{"compound": "ordered Ga0.5Al0.5As0.5Sb0.5", "space_group": "R3m", "method": "PBEsol", "remark": "doubtful: it includes the strain energy of another functional's geometry", "formation enthalpy [eV/atom]": -0.22}
{"compound": "ordered Ge0.3Si0.7", "space_group": "R3m", "system": "+3% biaxial strain parallel to (0001), zero out-of-plane strain", "method": "Tersoff (force field)", "strain energy per atom [meV per atom]": 24.89, "average in-plane normal stress (+ tensile, − compressive) [GPa]": 6.001}
{"compound": "GaSc3N4", "space_group": "Pmm2", "system": "at 2 GPa", "method": "PBE", "average volume per atom [Å3/atom]": 12.9}
{"compound": "GeSi11", "space_group": "Pmm2", "system": "uniaxial [010] strain of +3%, laterally clamped", "method": "GFN1-xTB (tight binding)", "hole effective mass (harmonic mean over directions) [mₑ]": 0.300, "strain energy per atom [meV per atom]": 8.757, "uniaxial stress (tension positive) [GPa]": 4.055}
{"compound": "ZnSnN2", "space_group": "F-43m", "method": "PET-OMat-S+D3(BJ) (machine-learned potential)", "bulk modulus K [GPa]": 131}
{"compound": "TiVWGe6", "space_group": "P2", "system": "-1.2% uniaxial strain along [010]", "method": "PBE", "longest Ti bond length in the first coordination shell [Å]": 2.866, "avg. transverse strain εT [%]": 0.248}
{"compound": "SnHgSeTe", "space_group": "Pmm2", "system": "uniaxial [010] strain of +4.5%, laterally clamped", "method": "r2SCAN", "mean nearest-neighbour (NN) spacing [Å]": 2.849, "longest Se bond length in the first coordination shell [Å]": 3.015}
{"compound": "Zn2SiO4", "space_group": "I-42d", "lab value": "Zn2SiO4 (willemite, R-3): band gap 5.4 eV", "method": "PBE0@PBE", "calculated VBM–CBM gap [eV]": 5.25}
{"compound": "LaScHf2O7", "space_group": "C2", "method": "optB88-vdW", "hole effective mass (harmonic mean over directions) [mₑ]": 1.661}
{"compound": "Ba3SnTi2O9", "space_group": "P4/mmm", "method": "MACE-MPA-0 (machine-learned potential)", "remark": "without LO-TO splitting", "highest-frequency Γ mode without LO–TO splitting [1/cm]": 653}
{"compound": "simple cubic Bi", "space_group": "Pm-3m", "method": "WC", "remark": "doubtful", "mean Fermi velocity ⟨vF⟩ [10⁵ m/s]": 16.48}
{"compound": "collapsed tetragonal CaFe2As2", "space_group": "I4/mmm", "system": "-2.4% biaxial strain in the (110) plane", "method": "PET-OMat-S (machine-learned potential)", "average volume per atom [Å3/atom]": 16.0}
{"compound": "Pr2MnPt4In3", "space_group": "P21/m", "method": "PBE", "lattice parameter a [Å]": 10.20, "b-axis length [Å]": 4.465, "lattice parameter c [Å]": 10.26, "interaxial angle β in the conventional cell [degrees]": 115.6}
{"compound": "CuZr", "space_group": "Pm-3m", "system": "-1.5% (111) biaxial strain", "method": "PBE", "average volume per atom [Å3/atom]": 17.3}
{"compound": "Nb2RuCo3", "space_group": "P63/mmc", "method": "PET-OMat-S (machine-learned potential)", "remark": "without LO-TO splitting", "highest-frequency Γ mode without LO–TO splitting [1/cm]": 343}
{"compound": "Mn2AuZn", "space_group": "P4/mmm", "system": "+1.5% uniaxial strain along [110]", "method": "PBE", "remark": "not the ground state", "density of electronic states g(E) within roughly 0.2 eV on either side of the Fermi level [states/eV per atom]": 0.632, "mean Fermi velocity ⟨vF⟩ [10⁵ m/s]": 4.338, "spin polarisation near the Fermi level [%]": -45.21, "maximum local spin moment [μB]": 3.672, "strain energy per atom [meV per atom]": 1.171, "uniaxial stress (tension positive) [GPa]": 1.335}
{"compound": "RuCoPdNi", "space_group": "Pmmm", "system": "on the lattice of FeCoPdNi", "method": "PW91", "magnetic moment per atom [μ_B/atom]": 0.81}
{"compound": "FePtCdPb", "space_group": "P4mm", "method": "SevenNet-l3i5 (machine-learned potential)", "C11 [GPa]": 104.4, "C12 [GPa]": 107.8, "C13 [GPa]": 106.5, "C33 [GPa]": 127.5, "C44 [GPa]": 16.42}
{"compound": "CsCl-type BePd", "method": "PBEsol", "density of electronic states g(E) within roughly 0.2 eV on either side of the Fermi level [states/eV per atom]": 0.399, "mean Fermi velocity ⟨vF⟩ [10⁵ m/s]": 5.689}
{"compound": "HgMgS2", "space_group": "P4/mmm", "method": "PET-OMAD-S (machine-learned potential)", "bulk modulus K [GPa]": 77}
{"compound": "MgTaOs2C4", "space_group": "P4mm", "method": "PET-OMAD-S (machine-learned potential)", "remark": "without LO-TO splitting", "highest-frequency Γ mode without LO–TO splitting [1/cm]": 1213}
{"compound": "B2 ScAg", "space_group": "Pm-3m", "lab value": "volume 19.86 Å³/atom (diffraction)", "method": "LDA", "average volume per atom [Å3/atom]": 18.6}
{"compound": "Gd12Fe2In3", "space_group": "I4/mmm", "method": "PBE+U", "lattice parameter a [Å]": 9.698, "lattice parameter c [Å]": 10.32}
{"compound": "TaW2", "space_group": "Fmmm", "system": "+1.2% (001) biaxial strain", "method": "MACE-MPA-0 (machine-learned potential)", "average volume per atom [Å3/atom]": 17.0}
{"compound": "Sc6InN7", "space_group": "R-3m", "system": "-2% uniaxial strain along [11-20]", "method": "PBEsol", "average volume per atom [Å3/atom]": 11.3}
{"compound": "HgBrI", "space_group": "P-4m2", "method": "LDA", "average electron effective mass [mₑ]": 0.17}
{"compound": "ordered Ta0.5Nb0.5SeSI2", "system": "2D form", "method": "HSE06@PBE", "CBM depth below vacuum [eV]": 3.21}
{"compound": "ordered CsPbCl1.5I1.5", "space_group": "P-4m2", "method": "PET-OMAD-S (machine-learned potential)", "average volume per atom [Å3/atom]": 42.4}
{"compound": "Sr2ZrNbO6", "space_group": "I4/m", "system": "+2.4% (100) biaxial strain", "method": "PBEsol", "calculated VBM–CBM gap [eV]": 0.00}
{"compound": "CsAu2Br3", "space_group": "Cmcm", "method": "HSE06@PBE", "calculated VBM–CBM gap [eV]": 2.31}
{"compound": "VAl5", "space_group": "R-3c", "method": "PET-OMat-S (machine-learned potential)", "formation enthalpy [eV/atom]": -0.16}
{"compound": "WReO6", "space_group": "P4/mmm", "method": "vdW-DF-cx", "average volume per atom [Å3/atom]": 13.5}